Calculated properties

Formula; Symmetry; Case; Functional; Remark; Polycrystalline longitudinal sound velocity [km s⁻¹]; Transverse wave speed cT in a polycrystalline solid [km s⁻¹]; Debye temperature derived from elastic moduli [K]; experiment
Al5 As1 P2 Sb2; P1, No. 1; -; PET-OMAD-S (machine-learned potential); -; 5.568; 3.097; 355.8; -
Pb1 Pd7; Fm-3m, No. 225; -; PET-OMat-S (machine-learned potential); -; 3.921; 1.656; 219.8; -
zinc-blende ZnPo; -; -; PBEsol; -; 3.031; 1.592; 168.8; -
Ag1 Cl6 Rb2 Rh1; Fm-3m, No. 225; -; PET-OMAD-S (machine-learned potential); -; 3.775; 1.835; 211.2; -
Fe8 Mn1 Pt3; Pmmm, No. 47; -; r2SCAN; "not the ground state; doubtful: it relaxed to a cell whose proportions differ from the given one's by over 8%"; 4.656; 2.155; 304.8; -
Hg1 Ir7; Fm-3m, No. 225; fixed Ir7In cell; PET-OMAD-S (machine-learned potential); -; 4.945; 2.832; 383.3; -
Fe7 Ni1; Pmmm, No. 47; -; PBEsol; -; 5.897; 3.130; 468.5; -
Co7 Mn1; Fm-3m, No. 225; -; SevenNet-l3i5 (machine-learned potential); -; 5.390; 3.088; 468.2; -
CsBaHgBi; F-43m; -; PET-MAD-S 1.6 (machine-learned potential); -; 2.300; 1.229; 117.5; -
rock-salt CdSe; -; -; r2SCAN+D3(BJ); -; 4.167; 2.251; 264.5; CdSe (P63mc): longitudinal speed of sound = 3.86 km/s (single crystal, 300 K, piezoelectrically active mode), transverse speed of sound = 1.54 km/s (single crystal, 300 K, piezoelectrically active shear mode), Debye temperature = 180 K
Ag2 Au5 Mn1; I4/mmm, No. 139; -; PBEsol; -; 3.568; 1.526; 201.4; -
Al1 Pt7; Fm-3m, No. 225; -; PET-OMAD-S (machine-learned potential); -; 4.175; 1.871; 255.9; -
Cu7 Zn1; Fm-3m, No. 225; -; SevenNet-0 (machine-learned potential); -; 4.571; 1.956; 286.9; -
Cu3Au-type Ni3Sn; -; -; PET-OMat-S (machine-learned potential); -; 5.256; 2.805; 397.7; -
cubic perovskite BaNbO3; Pm-3m; -; PET-MAD-S 1.6 (machine-learned potential); -; 6.641; 3.752; 517.9; -
Co1 Sn1; Pm-3m, No. 221; fixed CoAl cell; SevenNet-0 (machine-learned potential); -; 6.866; 3.228; 477.4; -
B1 Pt6 Sc2; Fm-3m, No. 225; -; SevenNet-0 (machine-learned potential); -; 4.089; 1.113; 151.6; -
Cs3 H1 O4 S1; P-43m, No. 215; -; SevenNet-l3i5 (machine-learned potential); -; 3.202; 1.767; 202.2; -
Co2 Ga1 Mn1; P4/mmm, No. 123; initial symmetry P4/mmm, configuration 1; PBEsol; -; 6.157; 3.264; 484.6; Co2 Ga1 Mn1 (L21 full Heusler, Fm-3m): Debye temperature = 360 K (single crystal, calorimetric, specific heat)
B6 Sc1 V2; P63/mmc, No. 194; -; PBEsol; -; 11.22; 7.282; 1177; -
Co7 Rh1; Fm-3m, No. 225; -; PET-OMat-S (machine-learned potential); -; 5.499; 3.084; 453.8; -
MnFeGa; Pnma; -; r2SCAN; -; 5.384; 3.055; 427.9; -
Fe1 Gd3 In1; Pm-3m, No. 221; -; PET-OMat-S (machine-learned potential); -; 2.623; 1.236; 137.1; -
Bi1 Cr1 O3; Pm-3m, No. 221; -; SevenNet-0 (machine-learned potential); not the ground state; 5.501; 2.439; 357.2; -